DFT results

half-Heusler PtSbSc was studied in PET-OMat-S (machine-learned potential), where its Hill shear modulus equals 51.60 GPa, its Hill-averaged Young's modulus equals 133.6 GPa, its elastic modulus C11 equals 162.5 GPa, its elastic modulus C12 equals 81.37 GPa, its elastic modulus C44 equals 60.59 GPa and its ν (Hill average) equals 0.295.
orthorhombic potassium bismuth disulfide [Cmmm] (ordered P2/m structure with 67% unlike-atom pairs) was studied in DFT (PBEsol), where its mean atomic volume equals 25.0 A^3/atom. Experiment gives KBiS2 (R-3m) a volume of 27.18 Å³/atom (293 K, diffraction).
hexagonal AsB2Ga2N3 [P-6m2] (at the lattice parameters of Al2B2N3As) was studied in DFT (r2SCAN), where its effective mass of electrons equals 0.19 mₑ.
Within PET-OMAD-S (machine-learned potential), PbNb2O6 [R3] (-1% biaxial strain in the (0001) plane) (remark: doubtful) is found to have a mean atomic volume of 13.3 A^3/atom. When unstrained PbNb2O6 (R3m) is measured, the volume is 13.62 Å³/atom (diffraction).
layered hexagonal aluminium nitride (-0.75% (10-10) biaxial strain) was studied in DFT (r2SCAN), where its lowest zone-centre optic mode frequency (negative when imaginary) equals 298.8 1/cm, its mean electronic dielectric constant ε_∞ equals 4.288 and its orientationally averaged refractive index in the long-wavelength limit equals 2.071. In experiments on unstrained AlN (P63mc), the electronic permittivity is 4.6. In experiments on unstrained AlN (wurtzite, P63mc), the refractive index is 2.15 (300 K, infrared).
orthorhombic GeSeTe5V3 [Fmm2] was studied in DFT (PBE) (remark: doubtful: the k-points may have missed a band edge, or a crossing of bands), where its m_h* (harmonic average over directions) equals 3.182 mₑ.
Within PET-OMat-S+D3(BJ) (machine-learned potential), monoclinic ordered Cd0.5Zn0.5PS3 [C2] (+1% (001) biaxial strain) is found to have a ΔE vs. the undeformed cell of 1.690 meV per atom and a mean in-plane normal stress in the tension-positive convention of 1.283 GPa.
Within rigid-ion Morse (force field), monoclinic GeO8Zr3 [C2/m] is found to have a Hill shear modulus of 123.2 GPa, a Hill-averaged Young's modulus of 319.6 GPa, a ν (Hill average) of 0.297, a polycrystalline longitudinal sound velocity of 8.798 km/s, a speed of sound (shear waves, polycrystal) of 4.727 km/s and a θ_D^el of 688.2 K.
TiTaRu2 [P4/mmm] was studied in DFT (PBEsol), where its mean atomic volume equals 14.8 A^3/atom.
tetragonal zirconium oxide sulfide [P4/nmm] (-1% (001) biaxial strain) was studied in hybrid DFT (HSE06), where its theoretical direct band gap equals 1.552 eV.
Within DFT (PBEsol), orthorhombic Pb-Bi compound Pb11Bi [Pmm2] (uniaxial strain ∥ [001]: -1.6%) (remark: doubtful: the k-mesh, or the interpolation on it, may be too coarse) is found to have an avg. transverse strain ε_T of 0.455 %.
InAl2P3 [P3m1] was studied in PBE+D4, where its m_h* (harmonic average over directions) equals 0.298 mₑ.
Within DFT (PBE), tetragonal Hg3S2Te [I4/mmm] is found to have a mean atomic volume of 24.5 A^3/atom.
Within GFN1-xTB (tight binding), hexagonal titanium(IV) sulfide [P63/mmc] (remark: doubtful: it relaxed to a cell whose proportions differ from the given one's by over 8%; without LO-TO splitting) is found to have a highest phonon wavenumber at q = 0 (without LO–TO splitting) of 363 1/cm.
Within DFT (LDA), Cu2ZnSiSe4 [I-42m] is found to have an effective mass of electrons of 0.07 mₑ.
tetragonal ordered Sr0.5Ca0.5TiO3 [I4mm] was studied in rSCAN (remark: doubtful: it includes the strain energy of another functional's geometry), where its heat of formation equals -3.45 eV per atom.
Within HSE06@PBE, stishovite (SiO2) [P42/mnm] (-3% uniaxial strain along [100]) is found to have a theoretical direct band gap of 7.736 eV. Experimentally, unstrained SiO2 (P42/mnm) has an optical gap of 8.75 eV (single crystal, 290 K, optical absorption threshold).
Within r2SCAN+D4, beta-trilithium arsenate (+0.5% (001) biaxial strain) is found to have an effective mass of electrons of 0.60 mₑ.
MgBi2TiO6 [R3] (-1.6% biaxial strain in the (0001) plane) was studied in DFT (LDA), where its out-of-plane strain ε_⊥ for the (0001) orientation equals 1.290 %.
tetragonal ZrTa7C8 (zirconium tantalum carbide) [I4/mmm] (+2.4% (001) biaxial strain) was studied in MACE-MPA-0 (machine-learned potential), where its ΔE vs. the undeformed cell equals 30.66 meV per atom and its mean in-plane normal stress in the tension-positive convention equals 17.11 GPa.
cubic Au-Ga compound AuGa3 [Pm-3n] (at 10 gigapascals) was studied in DFT (PBE), where its mean atomic volume equals 16.5 A^3/atom.
Within DFT (PBEsol), orthorhombic NaTlZn2F6 (sodium thallium zinc fluoride) [Pmm2] (at 2.5 gigapascals) is found to have a lattice parameter a of 4.018 angstrom, a unit-cell parameter b of 8.031 angstrom, a c of 4.029 angstrom, a ρ_calc of 6.030 g/cm3, a mean nearest-neighbor separation of 2.130 angstrom and a shortest Tl–X distance (X in the first shell) of 2.835 angstrom.
Within PBE+D3, rhombohedral lithium metaphosphate [R3m] is found to have a mean atomic volume of 13.9 A^3/atom. In the lab, LiPO3 (P21/c) shows a volume of 11.91 Å³/atom (diffraction).
A nanosheet of BaGeO2 was studied in DFT (r2SCAN), where its effective mass of electrons equals 1.16 mₑ.
Within DFT (PBEsol), tetragonal Co2NiSi6 (cobalt nickel silicide) [I4/mmm] (-1% (001) biaxial strain) is found to have an out-of-plane strain ε_⊥ for the (001) orientation of 1.220 %.
Within DFT (PBEsol), orthorhombic ordered Hf0.5Zr0.5O2 [Pmmn] (+1% (001) biaxial strain) is found to have a lowest zone-centre optic mode frequency (negative when imaginary) of 25.10 1/cm, a mean electronic dielectric constant ε_∞ of 5.376 and an orientationally averaged refractive index in the long-wavelength limit of 2.319.
Within DFT (LDA), rhombohedral Li2NbO6Sb [R3] is found to have a heat of formation of -2.43 eV per atom.
hexagonal tungsten disulphide [P63/mmc] (+3% (0001) biaxial strain) was studied in GFN1-xTB (tight binding), where its ΔE vs. the undeformed cell equals 21.55 meV per atom and its mean in-plane normal stress in the tension-positive convention equals 6.444 GPa.
Within DFT (PBEsol), Sc2InAlN4 [R3m] is found to have a lattice parameter a of 3.133 angstrom, a c of 30.58 angstrom, a ρ_calc of 5.515 g/cm3, a mean nearest-neighbor separation of 2.186 angstrom, a shortest Sc–X distance (X in the first shell) of 2.206 angstrom and a first-shell Sc bond distance (max.) of 2.232 angstrom.
Within DFT (LDA), trigonal CGe3 [P3m1] (at 4 gigapascals) is found to have a lattice parameter a of 3.523 angstrom, a c of 11.88 angstrom, a ρ_calc of 5.979 g/cm3, a mean nearest-neighbor separation of 2.103 angstrom, a shortest C–X distance (X in the first shell) of 1.956 angstrom and a first-shell C bond distance (max.) of 2.110 angstrom.
Within DFT (PBE), chalcopyrite copper gallium disulfide [I-42d] is found to have an effective mass of electrons of 0.11 mₑ. When it is measured, the electron mass is 0.13 m_e (phase-shift-difference).
Within DFT (PBE), tetragonal La2MnVO6 (lanthanum manganese vanadium oxide) [P4/mmm] is found to have a mean atomic volume of 11.9 A^3/atom.